Ho3GaO6 (Cmc21): calculated and measured properties

Volume: lab: 13.25 Å³/atom (diffraction) | calculated: r²SCAN 12.96 Å³/atom; r2SCANh 12.89 Å³/atom; HSE 12.99 Å³/atom